Computed values

| Crystal | Symmetry | System | experimental value | Theory | Remark | Calculated band gap [eV] |
|---|---|---|---|---|---|---|
| trigonal Sc4Sb2BiP | P-3m1, #164 | - | - | HISS | - | 0.00 |
| cubic Rb2MgMnF6 | Fm-3m, #225 | ferromagnetically ordered | - | MS2 | - | 3.42 |
| rhombohedral VMoS2Se2 | R3m, #160 | - | - | r2SCAN+D3(BJ) | - | 0.00 |
| orthorhombic HfBr2I2 | Cmmm, #65 | with the lattice vectors of PtBr2I2 | - | TASK | - | 1.71 |
| orthorhombic NaAgO2 | Cmcm, #63 | - | - | HSE06 | - | 2.11 |
| monoclinic S (sulphur) | P21/c, #14 | - | S (Fddd): band gap 2.6 eV (300 K) | GW (G0W0 from r2SCAN) | - | 4.06 |
| orthorhombic KUCuSe3 | Cmcm, #63 | - | - | HSE06 | doubtful | 2.09 |
| NiWO4 | P2/c | - | optical gap 3.0 eV (from a Tauc plot that assumes an indirect gap, at room temperature, by optical absorption, on a platelet of compacted powder) | HSE06 | - | 3.36 |
| orthorhombic Cs2PdF3Cl | Amm2, #38 | - | - | HSE06 | - | 3.91 |
| B2 CuZn | - | -0.75% biaxial strain parallel to (111) | unstrained CuZn (Pm-3m): band gap 0 eV (metallic, no gap) | PBEsol | - | 0.00 |
| ordered PbSe0.5Te0.5 | - | 2D form | - | evGW0@r2SCAN | - | 1.88 |
| monoclinic Se2S | C2, #5 | - | - | M06-SX | - | 2.44 |
| FeCuGe | Cmcm | on the lattice of FeCuSi | - | r2SCAN | - | 0.00 |
| wurtzite magnesium selenide | P63mc, #186 | ε = -2.25% along [1-100], all other strain components zero | unstrained MgSe (zincblende, F-43m): band gap 4.0 eV | HSE06@PBE | - | 3.70 |
| rhombohedral In3Al4AsBi6 | R3m, #160 | - | - | r2SCAN | - | 0.00 |
| monoclinic Sr2Al3GaSe8 | Pm, #6 | - | - | HSE06 | - | 3.65 |